PBE gives cubic KMoSe2 (Fd-3m, #227) an atomic volume of 25 Å³/atom.

r²SCAN+U gives rhombohedral MnF3 (manganese(III) fluoride) (R3, #146) an atomic volume of 14 Å³/atom. As measured, MnF3 (C2/c) has a volume of 12.55 Å³/atom (diffraction).

r2SCAN predicts that K2Co3Se4 (Ibam) has an atomic volume of 24 Å³/atom.

PBE gives tetragonal Mg6SiSb2Te (P-4m2, #115) an atomic volume of 28 Å³/atom.